DFT results

Formula, Symmetry, System, Method, Remark, Result, observed
Au4Pt4Zr, I4/mmm, -, DFT (LDA), -, density of states within about 0.2 eV of the Fermi energy 0.269 states/eV per atom, -
Bi2ZnHf6, P-62m, -, rev-vdW-DF2, -, density of states within about 0.2 eV of the Fermi energy 0.432 states/eV per atom, -
ReMo2SSe5, Cm, at 4 GPa, OFR2, -, density of states within about 0.2 eV of the Fermi energy 0.451 states/eV per atom, -
B2 AlFe, -, -, rev-vdW-DF2, -, density of states within about 0.2 eV of the Fermi energy 1.140 states/eV per atom; average vF 3.109 10⁵ m/s; spin polarisation near the Fermi level -69.44 %; maximum site-projected spin moment 0.654 Bohr magnetons, ordered moment 0 μB (for Fe)
HfTaS3Te, P3m1, -, rev-vdW-DF2, doubtful, density of states within about 0.2 eV of the Fermi energy 0.535 states/eV per atom, -
SnPt5P, P4/mmm, -, HISS, -, density of states within about 0.2 eV of the Fermi energy 0.275 states/eV per atom, -
MnTiS8, P422, -, DFT-r2SCAN, -, density of states within about 0.2 eV of the Fermi energy 0.243 states/eV per atom, -
Mg5Pd4Ni, P4/mmm, -, rMGGAC, doubtful, density of states within about 0.2 eV of the Fermi energy 0.334 states/eV per atom, -
Al2Li3La, P6/mmm, -, DFT (LDA), "doubtful: the cells may differ in a second way, such as a distortion that only some of them made, so their differences needn't come from the stated change", density of states within about 0.2 eV of the Fermi energy 0.739 states/eV per atom, -
IrLaBa2O6, C2/m, -, DFT-r2SCAN, -, density of states within about 0.2 eV of the Fermi energy 0.355 states/eV per atom; spin polarisation near the Fermi level -100 %; maximum site-projected spin moment 1.201 Bohr magnetons, -
In3BN2P2, P3m1, at 3 GPa, r2SCAN+D3(BJ), -, density of states within about 0.2 eV of the Fermi energy 0.079 states/eV per atom, -
A15 PdV3, -, +3.38% shear strain between [001] and [110], WC, -, density of states within about 0.2 eV of the Fermi energy 1.613 states/eV per atom, -